Computed values

According to r2SCAN, tetragonal Pt4ScY3 in #123 has an electrical resistivity at 300 K of 13 μΩ cm.
At the PBEsol level, Nb2In in I4/mmm shows an electrical resistivity at 300 K of 33 μΩ cm.
According to PBEsol, cubic NTa in #221 (same cell size and shape as WN) (remark: doubtful) has an electrical resistivity at 300 K of 98 μΩ cm. In experiments on unstrained NTa (hexagonal), the resistivity is 128 μΩ cm (298 K).
According to r2SCAN, YLiAu4 in R3m has an electrical resistivity at 300 K of 85 μΩ cm.
According to PBEsol, tetragonal InNb3 in #123 has an electrical resistivity at 300 K of 25 μΩ cm.
According to r2SCAN, orthorhombic AlSiTi in #63 has an electrical resistivity at 300 K of 14 μΩ cm.
According to r2SCAN, tetragonal Ag5CdSr in #119 has an electrical resistivity at 300 K of 12 μΩ cm.
According to r2SCAN, tetragonal Nb2Rh in #140 has an electrical resistivity at 300 K of 60 μΩ cm.
According to r2SCAN, orthorhombic Cu2VW in #65 (same cell size and shape as VWIr2) has an electrical resistivity at 300 K of 39 μΩ cm.
According to PBEsol, hcp Al in P63/mmc has an electrical resistivity at 300 K of 3 μΩ cm. Experiment gives Al (fcc, Fm-3m) a resistivity of 2.82 μΩ cm (293 K).
At the PBEsol level, hexagonal Cu2GeZr in #194 shows an electrical resistivity at 300 K of 36 μΩ cm.
At the PBEsol level, trigonal GePt2Zn2 in #164 shows an electrical resistivity at 300 K of 17 μΩ cm.
At the r2SCAN level, SrScPd2Al in I-4m2 shows an electrical resistivity at 300 K of 29 μΩ cm.
At the PBEsol level, ZrCuSn in P-6m2 (on the lattice of ZrCuGa) shows an electrical resistivity at 300 K of 96 μΩ cm.
According to PBEsol, PtIrNi2Si2 in P3m1 has an electrical resistivity at 300 K of 14 μΩ cm.
At the PBEsol level, TaNbCN in P-6m2 shows an electrical resistivity at 300 K of 26 μΩ cm.
According to PBEsol, hexagonal CGaMo2 in #194 (same cell size and shape as Hf2GaC) has an electrical resistivity at 300 K of 67 μΩ cm.
According to PBEsol, tetragonal AuBaSiZn2 in #107 has an electrical resistivity at 300 K of 18 μΩ cm.
According to PBEsol, rhombohedral CSi3 in #160 has an electrical resistivity at 300 K of 24 μΩ cm.
According to PBEsol, orthorhombic Ge2IrPd in #26 has an electrical resistivity at 300 K of 26 μΩ cm.
At the r2SCAN level, Y2CuAl3 in Cm shows an electrical resistivity at 300 K of 45 μΩ cm.
At the PBEsol level, tetragonal Ca4GaSn in #123 (remark: doubtful) shows an electrical resistivity at 300 K of 85 μΩ cm.
At the PBEsol level, trigonal C2Mo3Sn2Ti in #156 shows an electrical resistivity at 300 K of 31 μΩ cm.
According to PBEsol, NbSiAs in P4/nmm (-1% biaxial strain in the (110) plane) has an electrical resistivity at 300 K of 37 μΩ cm. Experimentally, unstrained NbSiAs (P4/nmm) has a resistivity of 410 μΩ cm (300 K).